DFT results

HSE06 run on tetragonal Mg2ZnO3 (space group I4/mmm, No. 139) finished: calculated smallest direct gap = 5.128 eV
HSE06 run on LuSc5N6 (space group P-3m1) finished: calculated smallest direct gap = 1.877 eV
HSE06 run on tetragonal NaLi2AgI4 (space group I-42m, No. 121) finished: calculated smallest direct gap = 4.234 eV
HSE06+D3(BJ) run on orthorhombic GaTe (gallium monotelluride) (space group Fmm2, No. 42), on the lattice of AlTe finished: calculated smallest direct gap = 1.644 eV [experiment: GaTe (P63/mmc): smallest direct gap = 1.45 eV (film, optical transmission)]
DD-PBE0 run on rhombohedral AlSiS (space group R-3m, No. 166) finished: calculated smallest direct gap = 2.315 eV
HSE06 run on triclinic In4S2Te3Se (space group P1, No. 1), -2% biaxial strain in the (010) plane finished: calculated smallest direct gap = 1.825 eV, energy relative to the unstrained cell = 2.759 meV/atom, mean in-plane stress, positive in tension = -0.684 GPa
rVV10 run on tetragonal Ag2InAlTe4 (space group I-4, No. 82) finished: calculated smallest direct gap = 0.483 eV
GW (G₀W₀@HSE06) run on trigonal Ba3SrNb2O9 (space group P-3m1, No. 164) finished: calculated smallest direct gap = 5.078 eV